Computed values

Within PBE, AuAg [P63/mmc] is found to have a DOS within ~0.2 eV of EF of 0.273 states/eV per atom.
MnCl₂ [P3̄m1, no. 164] was studied in LDA (remark: not the ground state), where its magnetic moment per atom equals 1.7 μB/atom.
double perovskite MgPb₂TeO₆ [Fm3̄m, no. 225] was studied in LDA, where its computed electronic band gap equals 2.0 eV.
PdPt2Se3 [Cmc21] was studied in r²SCAN+rVV10 (remark: doubtful: it includes the strain energy of another functional's geometry), where its E_form equals -0.2 eV per atom.
Li₆SiWTe₈ [P4̄2m, no. 111] (-0.8% isotropic strain within the (001) plane) was studied in PBE, where its cell volume per atom equals 36 Å3/atom.
Within PBE, NaLaRu₂O₆ [Amm2, no. 38] (+3% equibiaxial strain in (001), other strain components zero) is found to have a DOS within ~0.2 eV of EF of 0.549 states/eV per atom, a spin polarization around the Fermi energy of 0.42 %, a maximum site-projected spin moment of 0.488 Bohr magnetons, an elastic strain energy of 24.64 meV/atom and a mean in-plane normal stress in the tension-positive convention of 10.69 GPa.
Within r²SCAN+D3(BJ), ScIn₂P₂As [P6̄m2, no. 187] is found to have an E_form of -0.4 eV per atom.
Within EDIP (force field), 2H-SiC [P63mc] (-1.5% uniaxial strain along [11-20]) (remark: without LO-TO splitting) is found to have an ω_max(Γ) of 1102 1/cm. Experimentally, unstrained SiC (3-layer polytype, F-43m) has a highest zone-centre phonon of 795 cm⁻¹ (Raman).
A nanosheet of NbSnSe₄ (using the NbSnS₄ cell parameters) was studied in PBE, where its DOS within ~0.2 eV of EF equals 0.430 states/eV per atom.
WCrAl₁₀ [P312, no. 149] was studied in r²SCAN, where its cell volume per atom equals 15 Å3/atom.
A nanosheet of H₂MnO₂ (strained +1% along both in-plane axes) was studied in r²SCAN, where its maximum site-projected spin moment equals 4.574 Bohr magnetons, its elastic strain energy equals 0.987 meV/atom and its mean in-plane stress (σxx + σyy)/2 (negative in compression) equals 0.839 N/m.
ordered W₀.₂₅Mo₀.₇₅S₂ [Imm2, no. 44] was studied in PET-OMat-S+D3(BJ) (machine-learned potential), where its arithmetic mean of the Voigt and Reuss shear moduli equals 36.83 GPa, its Hill-averaged Young's modulus equals 91.70 GPa and its νH equals 0.245.